Calculations on trigonal ZrSnSSe₃ (space group P3m1, no. 156) (pressure: 1 GPa) with r2SCAN+D3(BJ) (remark: without LO-TO splitting) yield a maximum zone-center phonon frequency (no LO-TO splitting) of 314 cm⁻¹.
Calculations on orthorhombic HgZn₃Se₄ (space group Amm2, no. 38) with DFT-PBEsol (remark: without LO-TO splitting) yield a maximum zone-center phonon frequency (no LO-TO splitting) of 217 cm⁻¹.
Calculations on tetragonal ScB₂C₂ (space group I4/mcm, no. 140) with PET-MAD-S 1.6 (machine-learned potential) yield a cell volume per atom of 9.1 Å^3/atom.
Calculations on triclinic CrWCl₅F (space group P1, no. 1) with DFT-r2SCAN (remark: not the ground state) yield a magnetization M of 0.10 μ_B/atom.
With HISS, we obtain for Y2W2Se9 (space group P-1) a theoretical band gap of 0.78 eV.
With r2SCANh, we obtain for In5PAs4 (space group I-4m2) a theoretical band gap of 0.63 eV.
Calculations on monoclinic OsTlOCl₄ (space group C2/m, no. 12) with rVV10 (remark: without LO-TO splitting) yield a maximum zone-center phonon frequency (no LO-TO splitting) of 734 cm⁻¹.
Calculations on trigonal Ba₂SeH₂ (space group P3̄m1, no. 164) (pressure: 8 GPa) with DFT-r2SCAN yield a theoretical band gap of 2.18 eV.
Calculations on Cu3Ge (space group Pm-3m) with DFT-r2SCAN yield a cell volume per atom of 12.4 Å^3/atom.
With DFT-PBEsol, we obtain for trigonal YAgSeS (space group P3m1, no. 156) (under biaxial strain of -1% in the (0001) plane) a cell volume per atom of 23.4 Å^3/atom.
Calculations on monoclinic Mg₃Zn₂O₅ (space group C2/m, no. 12) with MACE-MPA-0 (machine-learned potential) yield a shear modulus (VRH average) of 88.35 GPa, a VRH Young's modulus of 223.6 GPa, a Poisson's ratio (Hill) of 0.266, an aggregate compressional wave velocity V_P of 7.613 km s⁻¹, a shear sound speed (polycrystalline) of 4.301 km s⁻¹ and a θ_D from the mean sound velocity of 664.1 K.
With DFT-r2SCAN, we obtain for rhombohedral Mg₇CdO₈ (space group R3̄m, no. 166) a density of 4.385 g/cm³, an average nearest-neighbor distance of 2.119 Å, a cell parameter a of 3.006 Å, a unit-cell edge length c of 59.60 Å and a ⟨d_NN⟩ (Cd site, 6-fold coordination) of 2.320 Å.
Calculations on orthorhombic HfPb₂GeO₈ (space group Pmmm, no. 47) with DFT-PBEsol yield a lowest Γ-point phonon frequency excluding acoustic modes (imaginary reported as negative) of 50.24 cm⁻¹.
Calculations on monoclinic MnSnS₄ (space group P2/m, no. 10) ([010]–[001] shear strain: +1.5%) with DFT-HSE06 yield a magnetization M of 0.50 μ_B/atom.
In experiments on SiO2 (P3121), the volume is 12.58 Å³/atom (diffraction). Calculations on orthorhombic silica (space group Ibam, no. 72) with MACE-MPA-0 (machine-learned potential) yield a cell volume per atom of 13.8 Å^3/atom.
Calculations on tetragonal YHfRuAg (space group P4mm, no. 99) with DFT-PBEsol yield a ⟨ρλ⟩ (orientational average) of 11.66 10⁻¹⁶ Ω m², a basal-plane ρλ of 11.12 10⁻¹⁶ Ω m², a ρ_0λ along c of 12.92 10⁻¹⁶ Ω m², a Poisson's ratio (Hill) of 0.332, an aggregate compressional wave velocity V_P of 4.164 km s⁻¹ and a shear sound speed (polycrystalline) of 2.087 km s⁻¹.
Calculations on tetragonal Zr₄IrGa (space group I422, no. 97) with HSE12s yield a density of electronic states g(E) within roughly 0.2 eV on either side of the Fermi level of 0.663 states/eV per atom.
Calculations on LuBiO3 (space group R-3) (at 8 GPa) with DFT-r2SCAN yield a lowest Γ-point phonon frequency excluding acoustic modes (imaginary reported as negative) of 117.4 cm⁻¹, an average high-frequency dielectric constant of 5.318, a long-wavelength refractive index n_∞ averaged over polarisation directions of 2.306 and a birefringence (n_e − n_o) of -0.017.
Calculations on monoclinic In₂AlP₂As (space group Cm, no. 8) with vdW-DF3-opt1 (remark: doubtful: it includes the strain energy of another functional's geometry) yield a formation energy per atom of -0.31 eV atom⁻¹.
With DFT-PBEsol, we obtain for NiBi2 (space group C2/m) (at 0.5 GPa) a cell volume per atom of 22.8 Å^3/atom.
Calculations on hexagonal SrMgGa₄ (space group P6̄m2, no. 187) with DFT-PBEsol (remark: without LO-TO splitting) yield a maximum zone-center phonon frequency (no LO-TO splitting) of 208 cm⁻¹.
Calculations on tetragonal CuInSn (space group P4₂/mmc, no. 131) with SevenNet-0 (machine-learned potential) yield a cell volume per atom of 22.5 Å^3/atom.
With DFT-r2SCAN, we obtain for LaSe2 (space group Immm) (+1.5% biaxial strain in the (010) plane) (remark: without LO-TO splitting) a maximum zone-center phonon frequency (no LO-TO splitting) of 287 cm⁻¹.
Calculations on orthorhombic CdPb₃Te₄ (space group Pmm2, no. 25) (cell parameters taken from CdHg₃Te₄) with DFT-r2SCAN yield a lowest Γ-point phonon frequency excluding acoustic modes (imaginary reported as negative) of -39.78 cm⁻¹.
Calculations on Na3Ca3P2Sb (space group P-62m) with DFT-r2SCAN yield a formation energy per atom of -0.93 eV atom⁻¹.
Calculations on tetragonal CuAgZnGeS₄ (space group I4̄, no. 82) ([110]–[001] shear strain: +1.12%) with r2SCAN+D3(BJ) yield an elastic strain energy of 0.276 meV atom⁻¹ and a shear stress of 0.404 GPa.
With DFT (LDA), we obtain for tetragonal Hf₂WN₃ (space group I4/mmm, no. 139) a formation energy per atom of -1.56 eV atom⁻¹.
Calculations on Y2LuAlO6 (space group R-3) (+1% biaxial strain in the (10-10) plane) with DFT-PBEsol yield a static dielectric constant ε_0 of 18.1.
Calculations on rhombohedral CoRhF₆ (space group R3̄, no. 148) with BLYP yield a magnetization M of 0.50 μ_B/atom.
Calculations on orthorhombic TaMo₅ (space group Cmmm, no. 65) (under biaxial strain of +1% in the (001) plane) with EAM (force field) yield a cell volume per atom of 16.1 Å^3/atom.
With PET-OMat-S+D3(BJ) (machine-learned potential), we obtain for monoclinic Sc₂GaAlN₄ (space group C2/m, no. 12) (remark: without LO-TO splitting) a maximum zone-center phonon frequency (no LO-TO splitting) of 663 cm⁻¹.
With DFT-PBEsol, we obtain for monoclinic NiPtPd₈Bi₂ (space group C2/m, no. 12) (pressure: 6 GPa) a cell volume per atom of 15.2 Å^3/atom.